DFT results

Compound & Symmetry & System & Functional & Remark & Result & expt. \\
\hline
chalcopyrite CdSiAs2 & I-42d & Rh substituting for Si, 1 in 8 & mBEEF & doubtful & total spin moment per cell 1 μB; maximum atom-resolved spin moment 0.388 μB & - \\
MgGeO3 & #11 & 2D slab, N = 2 layers & HSE06+D3 & - & computed energy band gap 5.41 eV & bulk MgGeO3 (Pbca): optical gap = 5.68 eV (polycrystal, 295 K, diffuse reflectance) \\